CsAu(IO3)4 (C2): theory against experiment

Volume: expt.: 17.16 Å³/atom (293 K, diffraction) | calculated: DFT-r2SCAN 17.6 Å³/atom; DFT-PBEsol 17.03 Å³/atom
Band gap: expt.: 2.6 eV | calculated: DD-r2SCANH with spin-orbit coupling 4.46 eV; DFT-HSE06 3.70 eV; DFT-r2SCAN 2.59 eV; DFT-PBEsol 2.28 eV